DFT (PBE) gives hexagonal Mg₂Co₃Cu in P6₃/mmc a max. atomic moment of 1.41 μB, a magnetization of 0.56 T, an absolute value of the spin polarization at EF of 49 % and a magnetic energy difference ΔE = E_other − EFM (lowest-energy other order) of 6 meV per magnetic atom.

r2SCAN+U gives Sr2MnO3F in P4/nmm an E_f of -3.01 eV atom⁻¹.

DFT (PBE) gives trigonal Tl₁₀SeI₈ in P31m an E_f of -0.59 eV atom⁻¹.

a test of r2SCAN+U+rVV10's magnetic order (no splitting calculated) gives monoclinic Rb₂FeCrBr₆ in Cc an average altermagnetic spin splitting (HSE06) of 0.000 eV.

RPBE against the same mixture predicts that tetragonal NaCu₃S₂ in P-42m (compare: mixture) has a ΔE_RPBE vs. competing-phase mixture of 12 meV/atom.

r2SCAN+D4 gives triclinic H₃POCl₂ in P1 a magnetic moment of 0.00 μB/atom.

hybrid DFT (HSE06) predicts that half-Heusler YPdSb in F-43m has a computed Eg^dir of 1.35 eV.

DFT (r2SCAN) gives tetragonal AcIr₄B₄ in P4₂/n an atomic volume of 13.4 Å³/atom.

r2SCAN+U+rVV10 predicts that rhombohedral Rb₂AgFeCl₆ in R3m has a computed VBM–CBM gap of 0.00 eV.

DFT (r2SCAN) gives orthorhombic LiEu₂NiN₂ in Pmmm a magnetic moment of 2.17 μB/atom.

DFT (PBE) gives RbLiTe in P63/mmc a magnetic moment of 0.00 μB/atom.

hybrid DFT (HSE06) predicts that BaAs2O6 in P-31m has a computed Eg^dir of 5.83 eV.

r2SCAN+U predicts that MgMnO3 in R-3 has a computed Eg^dir of 2.70 eV.

DFT (r2SCAN) gives orthorhombic Ag₂Mo₃O₁₀ in Fmm2 a magnetic moment of 0.00 μB/atom.

r2SCAN+U predicts that triclinic SrFe₂Si₂O₈ in P1 has a max. atomic moment of 3.88 μB, a magnetization of 0.00 T and a magnetic energy difference ΔE = E_other − EFM (lowest-energy other order) of -40.6 meV per magnetic atom.

DFT (PBE) gives double perovskite Ca₂CoReO₆ a magnetic moment of 0.00 μB/atom.

In the lab, NaOH (Cmcm) shows a formation enthalpy of -425 kJ/mol (rhombic, 298 K). In the lab, NaOH (P21/m) shows a volume of 10.98 Å³/atom (diffraction). DFT (LDA) predicts that α-NaOH in Cmcm (compare: structure) has a volume in the local-density approximation of 9.54 Å³/atom and an energy of formation ΔEf (DFT-LDA) of -1.529 eV atom⁻¹.

DFT (r2SCAN) gives Sc2RhSi2 in C2/c a computed VBM–CBM gap of 0.00 eV.

r2SCAN+U predicts that tetragonal LiMn₃O₄ in I-42m has an atomic volume of 11.4 Å³/atom.

r2SCAN+rVV10 gives monoclinic CsHgCl₃ in C2/c a calculated density of 4.78 g/cm³ and a cohesive energy of the solid of 2.58 eV atom⁻¹.

r2SCAN+rVV10 gives rhombohedral Pb₂SbTe₂ in R-3m a computed Eg^dir of 0.49 eV.

DFT (r2SCAN) predicts that orthorhombic lithium ozonide in Cmc2₁ has a max. atomic moment of 0.29 μB, a magnetization of 0.00 T and a magnetic energy difference ΔE = E_other − EFM (lowest-energy other order) of -16 meV per magnetic atom.

DFT (r2SCAN) gives triclinic K₂Nb₂MoO₉ in P1 a magnetic moment of 0.00 μB/atom.

DFT (r2SCAN) predicts that orthorhombic K₃TiAs₂ in Ibam has a computed Eg^dir of 0.83 eV.